Computed values

Q: What does HSEsol give for the (010) surface of LiAlSe2 (Pna21) (16.5 Å film)?
A: The theoretical minimum vertical band gap is 3.940 eV.
In experiments on bulk LiAlSe2 (Pna21), the band gap is 3.6 eV (powder, optical band gap).

Task: estimate the hybrid DFT (HSE06) result for a (10-10)-oriented surface of Nb2V3Fe (#194) (4.3 Å film).
Answer: E_vac − E_F 4.10 eV

Task: estimate the PBEsol+DMFT result for ScHfRuCo (#99).
Answer: long-time d-shell moment in the paramagnet (maximum over sites) 0.237 μ_B and maximum instantaneous local moment of a d shell 1.452 μ_B

Task: estimate the r2SCAN+rVV10+SOC result for a Sb dopant on a Bi site in Ti4MoBi (#12) (1 in 6).
Answer: near-Fermi-level density of states (DOS, window half-width ≈ 0.4 eV) 0.759 states/eV per atom

Task: estimate the DFT (r2SCAN) result for the (100) surface of Mn4CuO8 (C2/m) (7.6 Å film).
Answer: net magnetic moment μ 1.00 μB/atom

Q: What does hybrid DFT (HSE06) give for neutral Ir on the Pt site (site 2 of 2) in La8IrPt5 (#82) (28-atom cell, from the pure elements) (remark: doubtful: it includes the strain energy of another functional's geometry)?
A: The ΔE_f is 0.73 eV.

Q: What does PBEsol+DMFT give for Mn3GeC (#140)?
A: The long-time d-shell moment in the paramagnet (maximum over sites) is 1.132 μ_B and the maximum instantaneous local moment of a d shell is 2.280 μ_B.

Task: estimate the PET-MAD-S 1.6 (machine-learned potential) result for Ti substituting for Hf in HfZrCTe (P-3m1) (1 in 8).
Answer: energy of substitution 0.33 eV

Q: What does PET-OMAD-S (machine-learned potential) give for Ti3RhPt2 (#123) (remark: without LO-TO splitting)?
A: The ω_max(Γ) is 269 1/cm.

Q: What does SOGGA give for the neutral Ga vacancy (next to 5 Au) in YAu3Ga2 (#2) (24-atom cell, from the pure elements) (remark: doubtful: it includes the strain energy of another functional's geometry)?
A: The ΔE_f is 1.54 eV.

Task: estimate the vdW-DF2 result for a slab cut parallel to the (110) plane of VNi5 (about 9 Å thick ({311} on the underlying cubic axes), with Pd for the outermost Ni).
Answer: near-Fermi-level density of states (DOS, window half-width ≈ 0.2 eV) 0.843 states/eV per atom

Task: estimate the DFT (r2SCAN) result for the (001) surface of TbB12 (Fm-3m) (7.4 Å film) (remark: doubtful).
Answer: E_vac − E_F 5.23 eV
Measurements on TbB12 (phase not stated) find a work function of 4.5 eV (compact sample, effective value at 1900 K, thermionic emission).